r2SCAN predicts that monoclinic Cu2CdSiS3Se in Cm has an electron effective mass of 0.19 m_e.

optB88-vdW predicts that cubic NbCo2Zn in Fm-3m (+1.2% biaxial strain parallel to (001)) has a density of states within about 0.2 eV of the Fermi level of 0.726 states/eV per atom, a mean Fermi velocity of 2.175 10⁵ m/s, a spin polarisation near the Fermi level of 44.17 % and a largest spin moment on one atom of 0.494 μB.

r2SCAN predicts that tetragonal ScNb2Mn3 in P4/mmm (remark: without LO-TO splitting) has a highest zone-center phonon of 234 cm-1.

r²SCAN+rVV10 predicts that triclinic ordered HfS0.5Se1.5 in P-1 has a lowest optical phonon at the zone centre (negative if imaginary) of 53.95 cm⁻¹.

SevenNet-l3i5 (machine-learned potential) gives Au2In2PbSb in R3m a formation energy of -0.14 eV/atom.

r²SCAN+D3(BJ) predicts that dehydroxylated pyrophyllite (Al2Si4O11) in P-1 has a volume of 12.8 Å³/atom. As measured, it has a volume of 13.06 Å³/atom (diffraction).

HSE06 predicts that triclinic Ba4SnGe3O12 in P1 has an electron effective mass of 0.52 m_e.

MACE-MPA-0 (machine-learned potential) gives cubic Laves phase HfCr2 a lowest optical phonon at the zone centre (negative if imaginary) of 140.0 cm⁻¹.

PBEsol gives LaNi4Si in Cmmm a density of states within about 0.4 eV of the Fermi level of 0.611 states/eV per atom.

PBE0+SOC predicts that Sr4N2HI in R-3m has a calculated band gap of 3.60 eV.

r2SCAN predicts that tetragonal Nb2PtPd in I4/mmm has a density of 12.55 g/cm³, a mean distance to the nearest neighbour of 2.805 Å, a lattice constant a of 3.966 Å, a lattice constant c of 8.198 Å and a mean distance from the Pd site to its 12 nearest neighbours of 2.836 Å.

PBEsol predicts that rhombohedral CdHg4S3Te2 in R3m has a volume of 28.7 Å³/atom.

rMS-RPBEl gives orthorhombic ordered Mg0.75Hg0.25O in Imm2 (remark: doubtful: it includes the strain energy of another functional's geometry) a formation energy of -1.82 eV/atom.

r²SCAN-L predicts that monoclinic ZnPt2Si2 in C2/m (remark: doubtful: it includes the strain energy of another functional's geometry) has a formation energy of -0.44 eV/atom.

r²SCANh predicts that trigonal zinc(II) selenide in P3m1 (+3% biaxial strain parallel to (0001)) has a calculated band gap of 2.18 eV. Experimentally, unstrained ZnSe (F-43m) has a band gap of 2.67 eV (300 K, direct).

r²SCAN+D3(BJ) gives monoclinic Al2Ge2O7 in C2/m a volume of 10.6 Å³/atom. Measurements on Al2Ge2O7 (C2/c) find a volume of 11.39 Å³/atom (diffraction).

PET-OMAD-S (machine-learned potential) gives hexagonal ZrPtGe in P63mc a lowest optical phonon at the zone centre (negative if imaginary) of 85.15 cm⁻¹.

rVV10 gives rhombohedral Sn2MoSiO6 in R3 a bulk modulus of 46 GPa.

BLYP predicts that tetragonal LaZn2HgSi in I4mm has a calculated band gap of 0.00 eV.

HSE06 gives monoclinic BeZn3TeS3 in Cm (remark: doubtful: it includes the strain energy of another functional's geometry) an energy of mixing from BeZn3Te4 and BeZn3S4 in the I-42m structure of 45.65 meV/atom.

MACE-MPA-0 (machine-learned potential) predicts that rhombohedral Mg2Zn5S7 in R3m has a bulk modulus of 66 GPa.

PBEsol gives BaSiP2O8 in C2/m (-3% uniaxial strain along [010], other dimensions held) (remark: without LO-TO splitting) a highest zone-center phonon of 1206 cm-1.

HSE06 predicts that rhombohedral Hf2Nb3Pt in R-3m has a calculated band gap of 0.00 eV.

r2SCAN predicts that tetragonal RbNaCd2P2 in P4mm (lattice fixed to that of RbNaMg2P2) (remark: doubtful) has a mean electronic relative permittivity of 8.084 and a long-wavelength refractive index (mean over directions) of 2.843.

DSH predicts that tetragonal LiNaAl2S4 in I-4 has a calculated smallest direct gap of 5.903 eV.

r²SCAN+rVV10 predicts that ZrNiCuAl in P63mc has a volume of 14.7 Å³/atom.

PBEsol gives Ba3STe2 in I4/mmm an elastic Debye temperature of 194.2 K.

MACE-MPA-0 (machine-learned potential) predicts that tetragonal LaTi2Mn3 in P4/mmm (remark: without LO-TO splitting) has a highest zone-center phonon of 217 cm-1.

PBEsol predicts that rhombohedral NaBiZr2O6 in R3 has an electron effective mass of 0.66 m_e.

TASK predicts that rhombohedral NaCa2AgBr6 in R3 has an electron effective mass of 0.74 m_e.

HSE06 gives rhombohedral LaInTe2 in R3m (uniaxially strained by +1% along [11-20]) a calculated smallest direct gap of 2.011 eV.

r2SCAN predicts that tetragonal LiCa2PO in P4/mmm has a calculated band gap of 0.83 eV.